monoclinic V5C2 (vanadium carbide) (C2/c)
functional: DFT (r2SCAN)
shear modulus μ: 127 GPa
Young's modulus (Y): 329 GPa

tetragonal Cu2MgGeTe4 (I-42m), temperature: 600
functional: hybrid DFT (HSE06)
largest principal value of the lattice thermal conductivity tensor at 600 K (HSE06, phonon BTE): 2.59 W/m-K
mean lattice contribution to the thermal conductivity at 600 K with all elements monoisotopic (Boltzmann equation, HSE06): 2.47 W/m-K
relative contribution of four-phonon processes to the scattering of heat-carrying modes at 600 K, from the Boltzmann transport equation with HSE06: 28.3 %
thermal-conductivity-weighted median phonon mean free path at 600 K from HSE06 BTE calculations: 49.0 nm
lattice contribution to the a-axis thermal conductivity at 600 K (HSE06 + BTE): 2.59 W/m-K
κ_L along b at 600 K (BTE, HSE06): 2.59 W/m-K

BeGeN2 (Pna21)
functional: hybrid DFT (HSE06)
calculated E_gap: 5.03 eV
measured: BeGeN2 (Pmc21): band gap = 4.9 eV (powder, diffuse reflectance)

orthorhombic strontium metaborate (Pbcn)
functional: r2SCAN+rVV10
κ_L along the highest-κ direction at 300 K (r2SCAN, BTE): 9.72 W/m-K

cubic K2LiCuF6 (potassium lithium copper fluoride) (Fm-3m), temperature: 300, mass of: Li, mass: 1.0
functional: Boltzmann equation in r2SCAN+U, with Li's mass set to 1
average phonon linewidth-to-frequency ratio at 300 K from the r2SCAN+U Boltzmann transport equation with the mass of one element modified: 4.57 %
relative coherence contribution to the lattice thermal conductivity at 300 K (BTE, r2SCAN+U, mass of one element modified): 10.92 %
4ph share of the total scattering rate of heat-carrying phonons at 300 K (r2SCAN+U phonon BTE, mass substitution on one element): 14.9 %
mean free path above which phonons carry half of the heat at 300 K (Boltzmann transport equation, r²SCAN+U, altered mass for one element): 13.7 nm

monoclinic SrYF5 (strontium yttrium fluoride) (C2/c)
functional: r2SCAN+rVV10
net magnetic moment μ: 0.00 μB/atom

hexagonal Pr7Pt3 intermetallic (P63mc)
functional: isotropic Eliashberg theory in r2SCAN
T_c (iso. Eliashberg, r2SCAN): 1.6 K

tetragonal KNb4O6 (potassium niobium oxide) (P4/mmm)
functional: DFT (r2SCAN)
majority-minus-minority spin polarisation of the current: 0.00 %
min. plasma freq. over all directions: 3.48 eV
maximum plasma frequency over all directions: 3.52 eV
resistivity–mean free path product: 20.0 10⁻¹⁶ Ω m²
resistivity–mean free path product along the most favorable axis: 19.6 10⁻¹⁶ Ω m²
ρλ along the worst axis: 20.2 10⁻¹⁶ Ω m²